DFT results

| Crystal | Symmetry | System | measured | Functional | Remark | Result |
|---|---|---|---|---|---|---|
| ordered Mg0.4Zn0.6Se0.2S0.8 | I-4m2 | - | - | r²SCAN | - | density 3.51 g/cm³; energy above competing phases 41 meV/atom; cohesive energy 3.41 eV/atom |
| PbMnO(BO3) | Pnma | - | - | r²SCAN | - | largest atomic moment 3.25 μB; magnetisation 0.54 T; lead of parallel spins over the best other order 3 meV per magnetic atom |
| ScRh2Sn2 | Pmmn | - | - | r²SCAN | - | density 8.48 g/cm³; energy above competing phases 25 meV/atom; cohesive energy 5.06 eV/atom; states at Fermi level 0.31 per eV per atom |
| Ag2BeSiSe4 | I-4 | - | - | r2SCAN+rVV10 | - | volume 22.0 Å³ per atom |
| ordered Hf0.2Zr0.8C (112) | I4/mmm | - | - | r²SCAN | - | surface energy 2.14 J/m² |
| Cu3TaTe3S | R3m | - | - | r2SCAN+rVV10 | - | lowest optical vibration at Γ 64 cm⁻¹; highest vibration at Γ, with the longitudinal shift 403 cm⁻¹; polar coupling factor 1/ε∞ − 1/ε0 0.00409 |
| BrF3 | Cmc21 | - | - | the Bethe-Salpeter equation (on r2SCAN's bands) | - | binding energy of the lowest singlet exciton by the Bethe-Salpeter equation 3.162 eV; height of the lowest singlet exciton above the lowest triplet 955.7 meV; best-polarised oscillator strength of the first bright exciton 1.42 per nm³; total oscillator strength of the first bright exciton 0.47 per nm³; separation of the lowest singlet from the first that isn't dark 45 meV; height of the first bright exciton above the lowest singlet 2227 meV |
| Mn7ZnN2 | P4/mmm | - | - | r²SCAN | - | shear modulus 94 GPa; Young's modulus 229 GPa |
| CsLuCdTe3 | Cmcm | - | - | r²SCAN | - | net moment 0.00 μB per atom |
| Y4CoGe8 | Cm | - | - | r²SCAN | - | computed band gap 0.00 eV |
| Zr2Cd | I4/mmm | - | - | r2SCAN, with independent particles | - | film's extinction coefficient k at 193 nm 2.08; film's refractive index n at 193 nm 1.21; thickness for an optical density of 3 at 193 nm 54 nm |
| Pd3Ag4 | Immm | - | - | r²SCAN | - | volume 16.2 Å³ per atom |
| CuCrTe2 | R3m | - | - | HSE | - | computed band gap 0.00 eV |
| ordered In0.5GaAl0.5O3 | P-1 | temperature: 300 | - | Boltzmann equation in r2SCAN | - | mean lattice thermal conductivity at 300 K by the Boltzmann equation in r2SCAN 12.71 W/(m K); lattice thermal conductivity in r2SCAN at 300 K in the worst direction 10.24 W/(m K); ratio of the lattice thermal conductivity in r2SCAN at 300 K in the best direction to that in the worst 1.58; mean width of the phonons, as a share of their frequency, in r2SCAN at 300 K 1.1 %; share of the lattice thermal conductivity that is tunnelling between modes at 300 K by the Boltzmann equation in r2SCAN 3.00 % |
| Sr3Cu2Ge3 | Cmcm | - | - | r²SCAN | - | resistivity at 300 K 87.2 μΩ cm |
| CaFeTeO6 | C2 | - | - | r²SCAN | - | bulk modulus 108 GPa |
| As2OSe2 | P-1 | - | - | AMSET without the carriers' screening of phonons (r2SCAN's bands fitted to HSE06's, with spin-orbit coupling) | - | Seebeck coefficient with 10¹⁹ electrons per cm³ at 600 K by AMSET -397 μV/K; rate at which polar phonons scatter electrons in the pure crystal at 600 K 200.7 per ps |
| corundum-type Mg4Ta2O9 | - | - | - | r²SCAN | - | lattice thermal conductivity along a at 300 K by the Boltzmann equation in r2SCAN 7.50 W/(m K); lattice thermal conductivity along b at 300 K by the Boltzmann equation in r2SCAN 7.50 W/(m K); lattice thermal conductivity along c at 300 K by the Boltzmann equation in r2SCAN 8.20 W/(m K); free path beyond which half of the heat is carried at 300 K by the Boltzmann equation in r2SCAN 68.3 nm; mean lattice thermal conductivity with one isotope of each element at 300 K by the Boltzmann equation in r2SCAN 7.80 W/(m K); share of the heat-carrying phonons' scattering that is by four-phonon collisions at 300 K by the Boltzmann equation in r2SCAN 4.0 % |
| Tm5S7 | C2/m | - | - | r2SCAN+rVV10 | - | least plasma energy over polarisations 1.01 eV; ratio of the second-greatest to the greatest of the three principal plasma energies 0.48; share of sunlight that a flat surface absorbs 76 %; transmittance of daylight through a film 10 nm thick 86 %; plasmonic quality −ε1/ε2 at 633 nm 0.00; reflectance at 633 nm 15 % |
| Cu3AlS4 | I-42m | - | - | r²SCAN | - | bulk modulus 89 GPa |
| MgHf2N3 | Pnma | - | - | G0W0@r2SCAN | - | lifetime of electrons at 2 eV by G0W0 9.1 fs; inelastic mean free path of electrons at 2 eV by G0W0 5.6 nm; inelastic mean free path of electrons at 5 eV by G0W0 0.8 nm |
| Hf3Ni3Sb4 | I-43d | - | thermal conductivity 2.7 W/(m K) (polycrystal, 295 K, measured total thermal conductivity) | Boltzmann equation in r2SCAN | - | share of the lattice thermal conductivity that is tunnelling between modes at 300 K by the Boltzmann equation in r2SCAN 7.71 %; ratio of the best direction's lattice thermal conductivity to the worst's at 300 K by the Boltzmann equation in r2SCAN 1.00; lattice thermal conductivity in its worst direction at 300 K by the Boltzmann equation in r2SCAN 2.72 W/(m K); mean width of the phonons, as a share of their frequency, at 300 K by the Boltzmann equation in r2SCAN 1.10 %; mean lattice thermal conductivity in r2SCAN at 300 K 2.72 W/(m K) |
| Hf2InN | P63/mmc | - | - | Boltzmann equation in r2SCAN | without scattering by electrons; metallic, and in good metals electrons carry most of the heat; the lattice part leaves out scattering by electrons, so may be too high | electronic thermal conductivity by Wiedemann Franz at 300 K (r2SCAN) 31.00 W/(m K); ratio of the best direction's lattice thermal conductivity to the worst's at 300 K by the Boltzmann equation in r2SCAN 1.87; lattice thermal conductivity in its worst direction at 300 K by the Boltzmann equation in r2SCAN 11.62 W/(m K); mean lattice thermal conductivity in r2SCAN at 300 K 18.4 W/(m K) |
| TaAl2 (012) | Pnma | - | - | r²SCAN | - | surface energy 1.90 J/m² |
| CaPd4Te2 | P42/mnm | - | - | r²SCAN | - | shear modulus 32 GPa; Young's modulus 87 GPa |
| Y2CSe | P63/mmc | temperature: 300 | - | r²SCAN | - | lattice thermal conductivity along c at 300 K by the Boltzmann equation in r2SCAN 7.99 W/(m K); rise in the lattice thermal conductivity in r2SCAN at 300 K with one isotope of each element 4.0 % |
| MgInGaTe4 | I-4 | - | - | r2SCAN+rVV10 with the gap of HSE06, with independent particles | - | highest principal refractive index at 1550 nm 2.85 |
| Ti2ZnN | Cmcm | - | - | r²SCAN | - | volume 12.6 Å³ per atom |
| GaMo4Te4Se4 | F-43m | - | - | time-dependent r2SCAN | - | main peak of electron energy loss by TDDFT 19.6 eV |
| 1T-WS2 (0001) | P-3m1 | - | WS2 (phase not stated): work function 4.54 eV (effective work function of 2D material layer, surface not stated clean, KPFM) | r2SCAN+rVV10 | - | work function 5.07 eV |
| PtGeS (010) | Pca21 | - | - | r²SCAN | - | surface energy 0.76 J/m² |
| SrZnO2 | Pnma | - | SrZnO2 (Pnma): band gap 3.95 eV (nanostructure, optical absorption edge) | HSE | - | computed band gap 3.90 eV |